Simulation summary

- α-aluminium oxide (R-3c): HSE06+D3 bulk modulus 268 GPa; vs experimental value: bulk modulus = 254 GPa
- wittichenite BiCu₃S₃: r2SCAN+D4 computed band gap 0.95 eV; vs experimental value: optical gap = 1.4 eV (direct forbidden Tauc fit, optical absorption)
- alpha-TiPd: optB86b-vdW net magnetic moment 0.00 μB/atom
- cubic perovskite caesium calcium chloride: PBE0 volume 32.2 Å³/atom
- tugarinovite (molybdenum(IV) oxide): revPBE formation energy -1.75 eV/atom; vs experimental value: formation enthalpy = -588.9 kJ/mol (298 K)
- potassium enneahydridorhenate (P-62m): HSE06+D3 computed band gap 6.39 eV
- PdCrO2 (R-3m): rVV10 elastic constant C33 469 GPa, elastic constant C44 46.4 GPa, elastic constant C66 62.2 GPa
- CsCl-type TlBr (Pm-3m), on the r2SCAN+rVV10 structure: DD-r2SCANH with spin-orbit coupling computed least direct gap 2.83 eV; vs experimental value: smallest direct gap = 3.02 eV (CsCl structure, 4.2 K, X6+ to X6-)
- B1 baria: DFT-r2SCAN formation energy -2.77 eV/atom; vs experimental value: formation enthalpy = -548.1 kJ/mol, or -2.84 eV/atom (cubic, 298 K)
- MnP-type iridium monosilicide: DFT-PBE lattice constant a 5.573 Å, lattice constant b 3.278 Å; vs experimental value: a = 5.558, b = 3.211, c = 6.273 Å (diffraction, on the paper's own axes)
- erbium disilicide (P6/mmm): BEEF-vdW volume 18.5 Å³/atom
- B2 YAg: r2SCAN+D4 formation energy -0.31 eV/atom; vs experimental value: formation enthalpy = -53.6 kJ/mol
- Ru2MnGe (Fm-3m): DFT-r2SCAN spin moment of Mn 3.37 μB; vs experimental value: ordered moment = 3.8 μB (for Mn, neutron diffraction)
- NaYbP₂S₆ (P-1): vdW-DF2 net magnetic moment 0.10 μB/atom
- manganese selenophosphate (R-3), at the r2SCAN+rVV10 geometry: DFT-HSE06 computed least direct gap 2.43 eV; vs experimental value: band gap = 2.29 eV (295 K, optical transmission)
- rutile ZnF2 (P42/mnm): OFR2 volume 11.5 Å³/atom; vs experimental value: volume = 11.56 Å³/atom (293 K, diffraction)
- BiCdO₂Cl (P2₁/m), at the r2SCAN+rVV10 geometry: B3LYP (remark: it relaxed far from the starting structure) computed least direct gap 4.68 eV
- Rb₂AgVS₄ (Fddd): MS2 formation energy -1.02 eV/atom
- NaCl-type barium monosulfide: DFT (LDA) lattice constant a 6.273 Å; vs experimental value: a = 6.387 Å (rock-salt)
- triclinic cupric tungstate: RPBE (remark: it relaxed far from the starting structure; in its own antiferromagnetic order) net magnetic moment 0.00 μB/atom
- half-Heusler ZrCoSb (F-43m): rev-vdW-DF2 isotropic shear modulus 79.6 GPa, isotropic Young's modulus 201 GPa, isotropic Poisson's ratio 0.262, elastic constant C11 276 GPa, elastic constant C12 73.4 GPa, elastic constant C13 73.4 GPa; vs experimental value: Young's modulus = 207 GPa (half-Heusler, polycrystal, PEM)
- fluorite calcium difluoride: revPBE elastic constant C33 142 GPa, elastic constant C44 24.1 GPa, elastic constant C66 24.1 GPa; vs experimental value: C44 = 34.7 GPa (fluorite, single crystal, 293 K, ultrasonic), C66 = 33.8 GPa (fluorite, single crystal)
- titanium trisulphide (P2₁/m): DFT-r2SCAN volume 19.4 Å³/atom; vs experimental value: volume = 18.12 Å³/atom (293 K, diffraction)
- rutile TiO2 (P42/mnm): r2SCANh lattice constant a 4.580 Å, lattice constant c 2.948 Å; vs experimental value: a = 4.599, c = 2.96 Å (rutile, single crystal)